DFT results

Formula & Space group & Case & Functional & Workfunction [eV] & expt. \\
\hline
hexagonal AuZnGa & P-62m & (10-10) facet, 18.8 Å thick film & DFT-PBEsol & 4.70 & - \\
epsilon-Ag$_{3}$Sn & - & (100) facet, 9.5 Å thick film & DFT-PBEsol & 4.50 & - \\
monoclinic Hf$_{4}$AgCu & C2/m & (100) facet, 11.3 Å thick film & DFT-PBEsol & 4.01 & - \\
MoP & - & (10-10) film, about 14 Å thick & DFT-PBEsol & 4.84 & - \\
Au & - & (111) facet, 4.7 Å thick film & MS2 & 5.38 & work function 5.3 eV (single crystal, (111) face) \\
VOCl & - & free-standing 2D crystal & revPBE & 5.20 & - \\
SnTiSe$_{4}$ & - & $\mathrm{In_{Sn}}$ center in a sheet, 25% In substitution & DFT-PBE & 5.74 & - \\
tetragonal NbP & I4$_{1}$md & (110) facet, 7.0 Å thick film & r2SCAN+rVV10 & 3.92 & - \\
rhombohedral BaHfO$_{2}$ & R3m & (11-20) facet, 7.3 Å thick film & DFT-PBE & 2.26 & - \\
AlB2-type HfB2 & P6/mmm & (11-20) surface, 7.8 Å film & vdW-DF & 4.13 & HfB2 (P6/mmm): work function 3.6 eV (298 K) \\
anti-CdI2-type Ti2O & P-3m1 & (10-10) surface, 15.5 Å film & DFT-PBEsol & 3.66 & - \\
LaSe & - & (110) film, about 8 Å thick, with Lu for the outermost La & r2SCAN+SOC & 3.20 & - \\
orthorhombic PdAg$_{2}$ZnAl$_{4}$ & Amm2 & (010) facet, 5.9 Å thick film & DFT-PBE & 4.28 & - \\
FeB-type TiSi & Pnma & (100) facet, 9.7 Å thick film & DFT-PBE & 2.65 & - \\
hexagonal KNbS$_{2}$ & P6$_{3}$/mmc & (11-20) facet, 5.1 Å thick film & DFT-PBEsol & 3.20 & - \\
orthorhombic HfTiSi$_{4}$ & Amm2 & (010) facet, 5.4 Å thick film & DFT-PBEsol & 4.55 & - \\
tetragonal SnCuO$_{2}$ & P4mm & free-standing 2D crystal, layer number N = 1 & DFT-PBEsol & 5.11 & - \\
monoclinic Pt$_{2}$GeSi & P2$_{1}$/m & (010) facet, 5.5 Å thick film & revPBE & 4.56 & - \\
ZrSnSe4 & - & sheet & DFT-PBE & 5.90 & - \\
rock-salt ScN & Fm-3m & (110) surface, 8.0 Å film & DFT-PBE & 3.14 & - \\
rhombohedral ZnSnAsSb & R3m & (11-20) facet, 6.4 Å thick film & DFT-PBEsol & 4.89 & - \\
ThCd$_{3}$ & - & (0001) surface slab, t ≈ 10 Å, outermost Cd atoms replaced with Zn & DFT-PBEsol & 3.43 & - \\
α-Fe & - & (001) facet, 8.5 Å thick film & DFT-r2SCAN & 3.75 & work function 4.67 eV ((001) face) \\
Ag2Ni3Sn2 & Cm & (010) surface, 4.0 Å film & DFT-PBEsol & 4.49 & - \\